Simulation summary

[DFT-PBE] zinc-blende InP: formation energy = -0.24 eV per atom [lab value: formation enthalpy -75 kJ/mol (298 K, thermochemical tables)]
[DFT (LDA)] Cs2LiSbBr6 [P4/mmm, #123]: volume = 32.1 Å³ per atom
[PET-MAD-S 1.6 (machine-learned potential)] HfZrO4 [Pc, #7], -1.5% biaxial strain in the (001) plane: energy relative to the unstrained cell = 7.591 meV/atom, mean in-plane stress, positive in tension = -7.375 GPa
[DFT-PBEsol] WMoO6 [P4cc, #103], +0.5% biaxial strain in the (001) plane (remark: doubtful): hole mass (harmonic mean over directions) = 1.807 m_e
[DFT-r2SCAN] SnGe7 [P-43m, #215]: bulk modulus = 65 GPa
[r2SCAN+rVV10] Ba2ZrGeO6 [Amm2, #38], on the lattice of Pb2ZrGeO6: transverse speed of sound in a polycrystal = 3.554 km/s, elastic Debye temperature = 493.4 K
[DFT-PBE] K4HgAs2 [R-3m]: volume = 39.3 Å³ per atom [lab value: volume 37.93 Å³/atom (diffraction)]
[rigid-ion Morse (force field)] Ba3Ti2SnO9 [Cmm2, #35], +1.2% uniaxial strain along [010] (remark: doubtful): volume = 13.3 Å³ per atom
[DFT-PBE] InScGaAlO6 [R3]: mean electron effective mass = 0.33 electron masses
[DFT-r2SCAN] Ca3FeGe2O8 [C2/c, #15]: largest spin moment on one atom = 3.620 μB
[PET-OMat-S (machine-learned potential)] tetragonal perovskite PbTiO3, +2% biaxial strain in the (110) plane (remark: doubtful: it relaxed to a cell whose proportions differ from the given one's by over 8%): volume = 14.5 Å³ per atom [lab value: unstrained PbTiO3 (P4mm): volume 12.66 Å³/atom (90 K, diffraction)]
[DFT-PBE] TiPtAl2 [Fm-3m, #225], at 4.5 GPa: net magnetic moment = 0.00 μB per atom
[PBE+U] Tl2NiVO4 [Imma]: volume = 13.8 Å³ per atom
[rVV10] Fe2TeSe [P4mm] (remark: not the ground state): formation energy = -0.05 eV per atom
[DFT (LDA)] B3PAsSb [P3m1, #156]: formation energy = 0.06 eV per atom
[GFN1-xTB (tight binding)] Si3GeSn2 [Imm2, #44], +0.5% biaxial strain in the (001) plane: volume = 25.6 Å³ per atom